Calculated properties

Compound & Symmetry & System & Functional & Remark & Result & experimental value \\
\hline
otherwise H-covered Ge(001)-2×1 & - & reaction Br* + H* → HBr(g) (recombinative desorption) at the two atoms of one dimer (Ge-Br and Ge-H), 2.56 nm² cell & HSE06-D3(BJ)//r²SCAN+rVV10 with a ωB97M-V cluster correction & r2SCAN+rVV10 missed its lab check on barriers; the saddle may be that of another motion & reaction barrier 1.96 eV; reverse barrier height with respect to the products in their adsorbed state 0.03 eV; energetic span of the reaction path, desorption included (largest rise from any state to a later one) 2.35 eV & - \\
interstitial H near the interfaces of SiO₂ on 4H-SiC(0001) and (000-1) & - & 0.6 Å into the amorphous SiO2 from interface 1, the Si face, (0001), of 4H-SiC against SiO2, bonded to 1 Si at charge +1, bonded to 1 Si at charge -1 & r2SCAN & one site in one model; shallow levels aren't counted & stable charge state at the VBM of 4H-SiC 1 e; q at E_F = E_CBM (4H-SiC) -1 e & - \\
amorphous Al2O3 on monolayer MoS2 & - & Al atom (bonded to 5 O at 1.77 to 2.01 Å; 4.8 Å into the amorphous Al2O3 from the interface) in a stack & PBEsol ΔSCF on HSE06+D3(BJ) geometries & atoms' shifts narrowly missed their lab check; one small model of the interface; the frozen core made Al's shifts 12% off in test molecules & Al 2p binding energy shift relative to the average inside the amorphous Al₂O₃ 0.23 eV; initial-state contribution to the Al 2p core-level shift relative to the mean line inside the amorphous Al₂O₃ 0.27 eV; final-state screening component of the Al 2p XPS shift from the mean line in the bulk-like region of the amorphous Al₂O₃ -0.04 eV & - \\
amorphous In-Ga-Zn oxide (In:Ga:Zn = 2:1:1) & - & In atom (with a share of the trapped electrons; neighbours O at 2.05, 2.12 and 2.16 Å; nearest metal Ga at 2.69 Å; 1.92 Å from the defect) at an O vacancy (charge 0; the missing O was bonded to 1 In, 1 Ga and 1 Zn; nearest metals Ga at 1.5 Å, In at 1.9 Å, Zn at 2.5 Å, Ga at 3.4 Å and Zn at 3.5 Å) & r²SCAN ΔSCF & not checked against measurements; a learned potential made the glass & ΔE_B(In 3d) with respect to the pristine-film In average -0.28 eV & - \\
clean RuAl(110) slab & - & C atom (in C6H15NSi; bonded to 3 H and C; one of 4 alike) of reacted SiH3(NiPr2) (split into C6H15NSi (on Al and Ru) and 2 × H (on Ru)), 1.00 nm⁻² coverage & r²SCAN ΔSCF on r²SCAN+rVV10 geometries & its lab check passed, but had no case like this; other products may be lower; the hole is probably overscreened in this small cell; a charge-transfer final state, so the main line may lie higher & Fermi-referenced C 1s XPS binding energy calibrated to a single measured peak 285.14 eV & - \\
the reaction Al(N(CH3)2)(CH3)* → Al(N(CH3)2)* + CH3* on Mo(321) & - & - & rev-vdW-DF2 & - & breaking Al-C bond distance at the TS 2.83 Å; magnitude of the imaginary frequency at the transition state in the rigid-slab approximation 98 cm^-1; net atomic Bader charges summed over the adsorbate in the transition state -0.07 e; ΔE_ZPE‡ for the forward reaction -0.02 eV & - \\
near-interface N vacancy in SiO₂/Si₃N₄ & - & 0.7 Å from interface 1 on the amorphous Si₃N₄ side, bonded to 3 Si atoms, E_F at the valence-band top of amorphous Si₃N₄, relative to molecular N₂ & HISS & one site in one model; the defect moves or rebonds away from this site; not checked against measurements & formation energy of the defect with charge q = +1 0.99 eV & - \\
layered hexagonal (held flat) Ga0.75Sc0.25N with Y on 4.17% of the cation sites & - & stress-free, one quasi-random Ga34Sc12Y2N48 cell & r²SCAN+rVV10 & - & mean Bader charge on Ga atoms 1.67 e; mean Bader charge on Sc atoms 1.90 e; mean Bader charge on Y atoms 1.99 e; mean Bader charge on N atoms -1.74 e & - \\
monoclinic PPd₆ & P2₁/c & - & rev-vdW-DF2 & - & V/N 15 Å³ per atom & volume = 14.72 Å³/atom (diffraction) \\
the reaction HfNCl* → HfN* + Cl* on Hf/N-terminated HfN(100) & - & - & harmonic transition-state theory on RPBE//rev-vdW-DF2 & the program warned about an electronic state & decadic logarithm of the forward rate coefficient in s⁻¹ at 200 °C 5.5; decadic logarithm of the forward rate coefficient in s⁻¹ at 300 °C 6.7; decadic logarithm of the forward rate coefficient in s⁻¹ at 400 °C 7.6; log10 of the reverse rate coefficient in s⁻¹ per surface site at 300 °C, for unit coverages of the reacting species 8.6 & - \\
(111) slab in vacuum with 5 cation layers cleaved from bulk cubic ZrO₂ (space group P4̄3m) & - & 2 H₂O adsorbed on each surface per 45 Å² cell & r²SCAN on r²SCAN+rVV10 geometries & not checked against measurements; the film left that phase as it relaxed, and what it became depends on the search & slab energy in excess of the bulk crystal and free H₂O at 0 K, divided by the total area of both surfaces 0.179 J/m2; total energy referenced to the bulk monoclinic (P21/c) crystal and isolated H₂O molecules at T = 0 K 162.7 meV per cation & - \\
reaction Hacac* → acac* + H* on Si-terminated CoSi2(111) & - & Hacac: acetylacetone (enol), acac: acetylacetonate & RPBE//rev-vdW-DF2 & - & E_TS − E(gas-phase reactant) 0.75 eV & - \\
cleavage of the Si–H bond in the silicon cluster model SiH(SiH₃)₂–H by NH₃ in aqueous solution & - & with 3 extra water molecules treated explicitly, 1 mol L⁻¹ etchant, direct pathway involving no adduct & LC-ωPBE-D3(BJ)/SMD//B3LYP-D4 & this method missed its lab check & Gibbs free energy of association of the separated reactants into the reactant complex at 25 °C 27.5 kJ mol⁻¹; Gibbs free energy of the intermediate (bond cleaved, new group on the central atom) relative to the separated reactants at 25 °C 152.6 kJ mol⁻¹; ΔG(separated reactants → product complex) at 25 °C 18.2 kJ mol⁻¹ & - \\
Al self-adatom on fcc Al(311) & - & supercell enlarged to 132 sites, unreconstructed & RPBE & the same calculation in r2SCAN missed its lab check; a lower path may exist; no saddle was resolved above the path's highest minimum; the saddle point is unconfirmed & migration barrier across [01̄1] 0.75 eV & - \\
surface reaction cyclo[CH₂CH₂CH₂CH₂CH₂CH](ads) → cyclo[CH₂CH₂CH₂CH₂CHCH](ads) + H(ads) on W(110) & - & - & harmonic transition-state theory on optB88-vdW//rev-vdW-DF2 & the same calculation in rev-vdW-DF2 missed its lab check on barriers & decadic logarithm of the forward rate coefficient in s⁻¹ at 200 °C 10.2; decadic logarithm of the forward rate coefficient in s⁻¹ at 300 °C 10.7; decadic logarithm of the forward rate coefficient in s⁻¹ at 400 °C 11.0; log10 of the reverse rate coefficient in s⁻¹ per surface site at 300 °C, for unit coverages of the reacting species 3.7 & - \\
gas-phase cleavage of the parent ion WCl₂Br⁺ into the fragment ion WCl₂⁺ and atomic Br & - & - & ωB97M-V//ωB97X-D3(BJ) & not checked against measurements; a ground state's spin is unsure & D(0 K) 3.56 eV & - \\
one Cd atom on free-standing graphene with a single C vacancy whose 3 rim atoms are replaced by N & - & - & rev-vdW-DF2 on r²SCAN+rVV10 geometries & the same calculation in r2SCAN+rVV10 missed its lab check & binding energy at the global-minimum site with respect to the free atom, positive if bound 0.87 eV; saddle-point energy for passing through, measured from the free-atom limit 3.80 eV; energy relative to an adatom on the pristine sheet at its deepest site -0.73 eV; ΔE_TS for passing through the sheet (ref. adatom on pristine sheet) 3.94 eV & - \\
(2×1)-reconstructed Si(100) surface with each dimer capped by one OH and one H and all OH on the same side of the row & - & band of the torsion of OH bonded to Si (one mode per cell) at the reacting site after the step O-H* + Hf(NEtMe)4 → O-Hf(NEtMe)3* + HNEtMe, 1.2 nm² per periodic cell & r²SCAN+rVV10 & the product may have lower forms & harmonic wavenumber 813 cm^-1; harmonic frequency with H replaced by D 595 cm^-1 & - \\
free-standing (001) slab of polar orthorhombic (Pca21) Hf₀.₅Zr₀.₅O₂ with 3 cation layers & - & polar axis [001], Hf planes alternating with Zr planes, adsorbed F⁻ (positive face) and F on O sites (negative face), each at a coverage of 1 per 26 Å² & PBEsol on r²SCAN+rVV10 geometries & not checked against measurements & surface energy (mean of both faces, relative to the crystal and free HF and H2O at 0 K) 1.0 J/m2; energy above the monoclinic bulk (space group P21/c), with HF and H₂O referenced to the free molecules at 0 K 616.4 meV per cation; parent-crystal ΔE vs. bulk monoclinic (P21/c) 55.8 meV per cation; energy change ΔE on adding charges to the faces of the bare film by uptake of HF and loss of H₂O (per pair, negative when favoured) -3.825 eV; vacuum level of the positively polarized surface relative to the negatively polarized surface -1.24 eV & - \\
bond-breaking step that turns adsorbed Ti(NH)F₄ into adsorbed Ti(NH)F₃ plus fluorine adatom on N/Ti-terminated TiN(100) & - & - & optB88-vdW//rev-vdW-DF2 & the same calculation in rev-vdW-DF2 missed its lab check & activation barrier relative to the adsorbed reactant 1.20 eV & - \\
freestanding (112)-oriented tetragonal HfO₂ (P42/nmc) thin film with a thickness of 8 cation layers & - & H₂O adsorbed on both surfaces at 5 per 36 Å² each, indexed to lattice parameters 3.6, 3.6 and 5.2 Å & LDA on r²SCAN+rVV10 geometries & not checked against measurements; the film left that phase as it relaxed, and what it became depends on the search & slab energy in excess of the bulk crystal and free H₂O at 0 K, divided by the total area of both surfaces -1.865 J/m2; total energy referenced to the bulk monoclinic (P21/c) crystal and isolated H₂O molecules at T = 0 K -414.6 meV per cation & - \\
Zn(iPr-amd)(C2H5) adsorbed on Cu(111) & - & iPr-amd: N,N'-diisopropylacetamidinate & optB88-vdW//rev-vdW-DF2 & the same calculation in rev-vdW-DF2 missed its lab check; some starts fell apart, so it may be short-lived & adsorbate binding energy (negative = attractive) -1.68 eV; energy of formation from Zn(s), CH₄(g), NH₃(g) and H₂(g) 6.92 eV & - \\
I atom transfer from adsorbed SiCl₂I₂ to the Si-terminated C54-TiSi₂(111) surface, leaving SiCl₂I* & - & - & r²SCAN+rVV10//rev-vdW-DF2 & not checked against measurements & ΔE_r (each adsorbed species calculated separately) -1.11 eV & - \\
α-Al₂O₃ & R3̄c & S-on-O substitution, net spin moment: 0 μB for charge +2, 1 μB for charge +1 & HSE06 & one charge is never the lowest (negative U); a lower electronic state was found; one vibration describes it poorly; such barriers missed their lab check, and real ones can be far lower & E_b,n (classical, CC diagram, q = +2 before capture) 1.65 eV; non-radiative electron-capture barrier by Marcus theory, starting from charge state +2 0.99 eV; ΔE_b for hole capture, q = +1 (classical, from potential energy curves along the configuration coordinate) 0.07 eV; Marcus barrier for hole capture in charge state +1 0.09 eV & - \\
electron-induced loss of a singly charged oxygen cation from gas-phase MoO₂Br leaving neutral MoOBr and 2 free electrons & - & - & CCSD(T)//ωB97X-D3(BJ) & not checked against measurements; a large triples correction & E_th (thermochemical, 0 K) 19.83 eV & - \\
InP & - & Na-on-In substitution, minimum-energy configuration at every charge state & DD-r²SCAN & - & P_min (q = -1, E_F at VBM), lowest principal value of the elastic dipole tensor P_ij (P > 0 for expansion) 1.1 eV; intermediate principal double-force moment of the defect (elastic dipole, positive = expansive), charge -1, Fermi level at the top of the valence band 4.4 eV; highest principal component of the elastic dipole tensor, P_max (charge state -1, Fermi level at the valence band maximum, positive for expansion of the host) 4.4 eV & - \\
gas-phase dissociative electron attachment e⁻ + ZrCl(NMe2)2 → ZrCl(NMe2) + NMe2⁻ & - & - & PBE0-D3(BJ)//ωB97X-D3(BJ) & not checked against measurements; a ground state's spin is unsure & E_th (thermochemical, 0 K) 3.51 eV & - \\
reaction Sc(N(CH3)2)2* → Sc(N(CH3)2)* + N(CH3)2* on Al/Sc-terminated Al3Sc(111) & - & - & optB88-vdW//rev-vdW-DF2 & the same calculation in rev-vdW-DF2 missed its lab check & activation barrier relative to the adsorbed reactant 1.03 eV & - \\
amorphous Si₃N₄, surface groups: 4.3 NH₂/nm² + 4.3 NH/nm² & - & reaction [C5H7O2]* + Ru(dmbd)(CO)3 → [C5H7O2]Ru(dmbd)(CO)2* + CO (Ru(dmbd)(CO)3 = tricarbonyl(2,3-dimethylbutadiene)ruthenium) at a full inhibitor layer of acetylacetone (enol) (bound by Hacac + NH2* → C5H7O2* + NH3; 3.4 per nm²), lateral cell area 1.16 nm², under 10 Pa of gas & transition-state theory on rev-vdW-DF2//r²SCAN+rVV10 & not checked against measurements; an unconfirmed saddle; its edge-sharing tetrahedra may be unusually reactive; one patch of a glass that a learned potential made; the slab has a lower form; with estimated vibrations & Arrhenius activation energy for reaction from the adsorbed state (250 °C) 1.55 eV; log10 of the first-order rate constant for reaction of the adsorbed species, in s⁻¹, at 250 °C -0.7; log10 of the rate constant of the reverse reaction in s⁻¹ at 250 °C 7.9; log10 of the reaction probability per impingement at T = 250 °C -15.2 & - \\
4H-SiC & P63mc & P on C's site next to a vacancy of C, 4H polytype, charge +2, spin 1/2, on the quasi-cubic site of C and the quasi-cubic site of C, about C1 symmetry, nucleus: C with 4 Si at 1.87 to 1.89 Å, 4.96 Å from the atom with the most spin, mean of 2 alike & PBEsol on HSE06 geometries & - & isotropic ¹³C hyperfine coupling constant 17.7 MHz; axial component b of the carbon-13 hyperfine tensor (A∥ = a + 2b) 2.96 MHz; N↑ − N↓ in the atom's Voronoi cell 0.030 electrons & - \\
wurtzite AlN with In on 16.7% of the cation sites & - & (0001) film at 0% biaxial strain, one quasi-random Al40In8N48 cell & HSE06 on r²SCAN+rVV10 geometries & this method missed its lab check & calculated E_g (counting any defect levels) 4.2 eV & - \\
pristine surface of amorphous InGaZnO₄ & - & surface Zn atom (bonded to 3 O, and to Cl of the adsorbate; 1.2 Å below the adsorbate-free surface's top heavy atom) beside intact adsorbed SiCl4, 0.86 nm⁻² coverage & PBEsol ΔSCF on r²SCAN+rVV10 geometries & its lab check passed, but had no case like this; one small patch, and a learned potential made the glass; its calibration, in a metal, may not carry over; at best metastable, as a reacted form is lower & BE(Zn 2p3/2) relative to E_vac of the surface prior to adsorption (single-line experimental calibration) 1028.12 eV & - \\